Q: What does r²SCAN give for the point defect La_{Pt}^× (4-fold site) in La2Pt3InGe4 (space group P-4m2, tetragonal) (30-atom cell)?
A: The electronic DOS in a window of about ±0.4 eV centered on the Fermi energy is 0.372 states/eV per atom.

Task: estimate the TPSS result for the point defect Na_{Mo} in Mo (1 in 32) (remark: doubtful).
Answer: electronic DOS in a window of about ±0.4 eV centered on the Fermi energy 0.594 states/eV per atom

Q: What does HISS give for the point defect B_{C} (next to 3 Mo and 3 Zr) in Zr2Mo2C3 (space group P-1, triclinic) (1 in 15)?
A: The electronic DOS in a window of about ±0.4 eV centered on the Fermi energy is 0.347 states/eV per atom.

Task: estimate the r²SCAN result for the point defect B_{i}^× in Ti5Mo3 (space group Pmm2, orthorhombic) (32-atom cell).
Answer: electronic DOS in a window of about ±0.4 eV centered on the Fermi energy 1.224 states/eV per atom

Task: estimate the r²SCAN result for Y6As4PBi (space group C2/m, monoclinic).
Answer: electronic DOS in a window of about ±0.4 eV centered on the Fermi energy 0.104 states/eV per atom and E_mix (ref. Y6As5Bi and Y6P5Bi, both C2/m) 0.768 meV/atom

Q: What does optB88-vdW give for S substituting for Te (site 2 of 2) in ScTe (space group P63/mmc) (25% S) (remark: doubtful: the average over energy may be far from the value at the Fermi level itself, and can even change the other way)?
A: The electronic DOS in a window of about ±0.4 eV centered on the Fermi energy is 0.757 states/eV per atom.

Task: estimate the HSE06 result for the point defect V_{Pt}^× in PtCu2Al (space group I-4m2, tetragonal) (32-atom cell).
Answer: electronic DOS in a window of about ±0.4 eV centered on the Fermi energy 0.278 states/eV per atom

Q: What does BEEF-vdW give for the point defect V_{Ru}^× in Ru3Ge7 (space group Im-3m, cubic) (40-atom cell)?
A: The electronic DOS in a window of about ±0.4 eV centered on the Fermi energy is 0.323 states/eV per atom.

Task: estimate the GGA-PBEsol result for Ti2MoAlC2 (space group P63mc, hexagonal).
Answer: electronic DOS in a window of about ±0.4 eV centered on the Fermi energy 0.346 states/eV per atom

Q: What does GGA-PBEsol give for Ni5Al (space group Cmmm, orthorhombic)?
A: The electronic DOS in a window of about ±0.4 eV centered on the Fermi energy is 1.223 states/eV per atom, the spin polarization near the Fermi level is -24.45 % and the highest spin magnetic moment among all atomic sites is 0.267 μB.

Task: estimate the GGA-PBEsol result for the point defect Lu_{Pt} in L10 CoPt (1 in 16).
Answer: electronic DOS in a window of about ±0.4 eV centered on the Fermi energy 1.180 states/eV per atom, spin polarization near the Fermi level -56.92 %, total spin moment ms of the cell 33.69 μB and highest spin magnetic moment among all atomic sites 1.843 μB

Q: What does GGA-PBEsol give for BaMn2As2 (space group I4/mmm)?
A: The electronic DOS in a window of about ±0.4 eV centered on the Fermi energy is 0.443 states/eV per atom and the highest spin magnetic moment among all atomic sites is 3.206 μB.
In experiments on it, the ordered moment is 3.88 μB (tetragonal ThCr2Si2-type, for Mn, 10 K, neutron powder diffraction).

Q: What does r2SCAN+D3(BJ) give for the point defect O_{i}^× in HfTi3C2N2 (space group R-3m, rhombohedral) (32-atom cell)?
A: The electronic DOS in a window of about ±0.4 eV centered on the Fermi energy is 0.298 states/eV per atom.

Q: What does GGA-PBEsol give for Au3Zn7Cu (space group Cm, monoclinic)?
A: The electronic DOS in a window of about ±0.4 eV centered on the Fermi energy is 0.216 states/eV per atom and the E_mix (ref. Au3Cu8 and Au3Zn8, both C2/m) is -29.12 meV/atom.

Task: estimate the GAM result for Mg10LaPd2 (space group P-1).
Answer: electronic DOS in a window of about ±0.4 eV centered on the Fermi energy 0.638 states/eV per atom

Task: estimate the LDA result for the point defect Ni_{i}^× in Ni3Ga7 (space group Im-3m, cubic) (40-atom cell).
Answer: electronic DOS in a window of about ±0.4 eV centered on the Fermi energy 0.286 states/eV per atom